First-principles data

According to PET-OMAD-S (machine-learned potential), AlCu [#59] has a Hill-averaged shear modulus G$_H$ of 52.35 GPa, a Young's modulus (Voigt–Reuss–Hill average) of 136.0 GPa, a highest zone-center phonon frequency of the computed cell of 346.9 cm^-1, a VRH Poisson's ratio of 0.299, an aggregate compressional wave velocity V$_P$ of 5.663 km/s and a S-wave velocity of the polycrystalline material of 3.033 km/s. As measured, AlCu (C2/m) has a Young's modulus of 155 GPa.

At the PET-OMAD-S (machine-learned potential) level, HfPd$_3$ [#221] shows a Hill-averaged shear modulus G$_H$ of 90.97 GPa, a Young's modulus (Voigt–Reuss–Hill average) of 232.8 GPa, a C$_{11}$ of 269.6 GPa, a C$_{12}$ of 129.4 GPa, a C$_{44}$ of 108.3 GPa and a highest zone-center phonon frequency of the computed cell of 205.0 cm^-1.